DFT results

compound & symmetry & system & functional & remark & result & experiment \\
\hline
Lu4AsTe3 & Cmmm & under 1 GPa pressure & DFT-r2SCAN & - & unit-cell parameter a 8.468 angstrom; b-axis length 11.88 angstrom; unit cell dimension c 4.155 angstrom; ρ 9.196 g/cm³; average nearest-neighbor distance 2.862 angstrom; shortest center-to-vertex distance in the Te coordination polyhedron 2.975 angstrom & - \\
Sb & Im-3m & at 4 GPa & DFT-r2SCAN & - & atomic volume 25 Å³/atom & Sb (R-3m) at ambient pressure: volume 30.14 Å³/atom (diffraction) \\
Re$_2$S$_5$Te$_3$W$_2$ & P3m1 & (0001)-plane biaxial strain: +1% & SCAN+rVV10 & - & atomic volume 20 Å³/atom & - \\
cobalt telluride CoTe$_5$ & Cmmm & - & DFT (LDA) & doubtful: it includes the strain energy of another functional's geometry & E$_{form}$ 0.1 eV atom⁻¹ & - \\
Ga4Al2As3Sb3 & P3m1 & - & SG4 & - & shear modulus (VRH average) 31.92 GPa; Young's modulus (Voigt–Reuss–Hill average) 81.38 GPa; single-crystal elastic constant C11 106.5 GPa; single-crystal elastic constant C12 40.40 GPa; single-crystal elastic constant C13 32.14 GPa; single-crystal elastic constant C33 119.5 GPa & - \\
Fe$_7$Pt intermetallic & P4/mmm & - & EAM (force field) & - & lowest optical phonon frequency at Γ (imaginary shown as negative) 108.2 1/cm & - \\
O$_2$Sb$_2$Se & Immm & - & MACE-MPA-0 (machine-learned potential) & - & lowest optical phonon frequency at Γ (imaginary shown as negative) -141.2 1/cm & - \\
ordered Ga$_2$S$_{0.5}$Se$_{2.5}$ & C2/m & - & PET-OMAD-S (machine-learned potential) & without LO-TO splitting & top zone-centre optical mode 243 1/cm & - \\
C$_2$N$_2$O$_6$S$_2$ & C2/c & - & optB88-vdW & doubtful & reciprocal of the direction-averaged inverse hole effective mass 6.447 m0 & - \\
MgNa$_2$S$_3$SeZr & C2/m & C2/m configuration, 50% heteroatomic pairs & DFT-r2SCAN & - & CBM effective mass 0.60 m0 & - \\
FePtCuNi$_2$ intermetallic & Cm & R3m configuration, 20% heteroatomic pairs & MACE-MPA-0 (machine-learned potential) & - & atomic volume 13 Å³/atom & - \\
tantalum selenide TaSe$_2$ & R-3m & - & rVV10 & - & near-Fermi-level density of states (DOS, window half-width ≈ 0.2 eV) 0.570 states/eV per atom; shear modulus (VRH average) 22.98 GPa; Young's modulus (Voigt–Reuss–Hill average) 58.33 GPa; single-crystal elastic constant C11 122.4 GPa; single-crystal elastic constant C12 23.92 GPa; single-crystal elastic constant C13 15.48 GPa & - \\
InS$_7$Sb$_4$ & P-3m1 & - & DFT-HSE06 & - & theoretical E$_g$ 0.0 eV & - \\
As$_7$B$_6$Sc & R3 & - & PET-OMat-S (machine-learned potential) & - & shear modulus (VRH average) 54.14 GPa; Young's modulus (Voigt–Reuss–Hill average) 138.5 GPa; single-crystal elastic constant C11 168.5 GPa; single-crystal elastic constant C12 67.65 GPa; single-crystal elastic constant C13 63.63 GPa; single-crystal elastic constant C33 218.3 GPa & - \\
Ta4W5 & I4/mmm & - & DFT-r2SCAN & - & unit-cell parameter a 9.676 angstrom; unit cell dimension c 3.208 angstrom; ρ 18.16 g/cm³; average nearest-neighbor distance 2.758 angstrom & - \\
AsCu$_3$S$_3$Se & Amm2 & - & PET-OMat-S (machine-learned potential) & - & compression modulus 70 GPa & - \\
Fe$_2$Rh$_5$Pt intermetallic & I4/mmm & (001)-plane biaxial strain: +1.5% & DFT-r2SCAN & - & unit-cell parameter a 5.455 angstrom; unit cell dimension c 7.458 angstrom; ρ 12.29 g/cm³; average nearest-neighbor distance 2.682 angstrom; shortest center-to-vertex distance in the Rh coordination polyhedron 2.682 angstrom; largest Rh–ligand distance in the first coordination shell 2.727 angstrom & - \\
AgPSe & Pnma & - & DFT-r2SCAN & - & near-Fermi-level density of states (DOS, window half-width ≈ 0.4 eV) 0.117 states/eV per atom & - \\
Co$_4$PtNi$_3$ intermetallic & C2/m & (100)-plane biaxial strain: -1.5% & MACE-MPA-0 (machine-learned potential) & - & E$_{strained}$ − E$_{unstrained}$ 8.113 meV atom⁻¹; direction-averaged in-plane stress σ$_{ip}$ (positive for tension) -7.707 GPa & - \\
chromium nickel germanide Cr$_2$NiGe & P4/mmm & - & DFT-r2SCAN & - & near-Fermi-level density of states (DOS, window half-width ≈ 0.2 eV) 0.670 states/eV per atom; mean Fermi velocity ⟨v$_F$⟩ 3.636 10⁵ m/s & - \\
monoclinic AlNbO4 & C2/m & -0.8% uniaxial strain along [010] & r2SCAN+rVV10 & - & reciprocal of the direction-averaged inverse hole effective mass 2.889 m0 & - \\
ruthenium bismuth bromide RuBi$_4$Br$_2$ & I4/m & +3% biaxial strain in (110), no Poisson relaxation & rev-vdW-DF2 & - & E$_{strained}$ − E$_{unstrained}$ 9.147 meV atom⁻¹; direction-averaged in-plane stress σ$_{ip}$ (positive for tension) 1.487 GPa & - \\
Ag$_3$C$_6$CdKN$_6$ & P312 & (0001)-plane biaxial strain: +1.5% & MACE-MPA-0 (machine-learned potential) & doubtful: it relaxed to a cell whose proportions differ from the given one's by over 8% & E$_{strained}$ − E$_{unstrained}$ 0.454 meV atom⁻¹; direction-averaged in-plane stress σ$_{ip}$ (positive for tension) 0.220 GPa & - \\
GePt$_2$Si$_2$ & P6$_3$/mmc & lattice parameters set to Pt$_2$SnSi$_2$ values & HSE03+SOC & - & near-Fermi-level density of states (DOS, window half-width ≈ 0.2 eV) 0.295 states/eV per atom & - \\
Ba3SnO4 & Amm2 & - & HSE06+BSE & - & median of the optical transition energies 6.180 eV & - \\
Al$_2$GeSe & I-42d & (001)-plane biaxial strain: -0.8% & MS1 & - & atomic volume 24 Å³/atom & - \\
NiCl2 & P21/c & - & r2SCAN+rVV10 & - & ρ 3.593 g/cm³; average nearest-neighbor distance 2.186 angstrom; unit-cell parameter a 5.302 angstrom; b-axis length 3.850 angstrom; unit cell dimension c 5.947 angstrom; β angle of the conventional unit cell 99.34 deg & NiCl2 (hexagonal, R-3m): density 3.55 g/cm³ (298 K) \\
IrPtNi$_3$Al$_5$ intermetallic & P4mm & (001)-plane biaxial strain: +1.2% & SevenNet-l3i5 (machine-learned potential) & - & atomic volume 13 Å³/atom & - \\
C$_6$Mo$_2$Si$_3$Ti & P3m1 & - & PET-OMat-S (machine-learned potential) & without LO-TO splitting & top zone-centre optical mode 758 1/cm & - \\
cesium lithium zinc sulfide CsLiZnS$_2$ & I-4m2 & - & DFT-PBEsol & - & ρ 4.020 g/cm³; average nearest-neighbor distance 2.624 angstrom; unit-cell parameter a 4.002 angstrom; unit cell dimension c 13.90 angstrom; mean distance d$_{avg}$ of the 20 nearest atoms from the Cs site 3.830 angstrom & - \\
SiGeS4 & P-3m1 & - & rVV10 & - & single-crystal elastic constant C33 36.83 GPa; single-crystal elastic constant C44 9.66 GPa; polycrystalline Poisson's ratio ν (Hill average) 0.246 & - \\
neptunium copper telluride NpCuTe$_2$ & P2$_1$/c & - & DFT-PBEsol & - & atomic volume 24 Å³/atom & - \\